According to r²SCAN, eta-carbide Mo$_3$Mn$_3$C has a volume of 12.9 Å³ per atom.
According to r²SCAN, C54 TiGe2 (Fddd) has a volume of 15.8 Å³ per atom. Measurements on it find a volume of 15.97 Å³/atom (diffraction).
According to r²SCAN, SiO2 (Cm) has a volume of 18.8 Å³ per atom. As measured, it has a volume of 18.43 Å³/atom (298 K, diffraction).
At the r2SCAN+rVV10 level, V-phase Sc$_2$AlSi$_2$ shows a volume of 17.2 Å³ per atom.
According to r²SCAN, yttrium zirconate pyrochlore has a volume of 13.1 Å³ per atom.
According to r2SCAN+rVV10, LiZrSb (P4/nmm, #129) has a volume of 20.1 Å³ per atom.
At the r2SCAN+rVV10 level, PrPt$_5$ (P6/mmm, #191) shows a volume of 18.3 Å³ per atom. Experiment gives it a volume of 18.10 Å³/atom (diffraction).
At the r²SCAN level, Ta2NiRh5 (Pbam) shows a volume of 14.1 Å³ per atom.
At the r²SCAN level, FeCo$_3$Ni$_3$ (R3m, #160) shows a volume of 10.8 Å³ per atom.
At the r2SCAN+U level, Cr5N6 (P63/mcm) shows a volume of 9.0 Å³ per atom.
According to r2SCAN+rVV10, KGa$_3$Ge (I4mm, #107) has a volume of 21.3 Å³ per atom.
At the r2SCAN+rVV10 level, Nd2InTe (Cmcm) shows a volume of 31.0 Å³ per atom.
At the r²SCAN level, Chevrel-phase lanthanum molybdenum sulfide shows a volume of 18.8 Å³ per atom.
According to r²SCAN, Ni$_{20}$Si$_{12}$O (P-31m, #162) (spin polarization neglected) has a volume of 10.9 Å³ per atom.
According to r²SCAN, ScPd$_7$Si$_2$ (I4/mmm, #139) has a volume of 15.4 Å³ per atom.
According to r²SCAN, Cu8Ga7IrO16 (P1) has a volume of 11.9 Å³ per atom.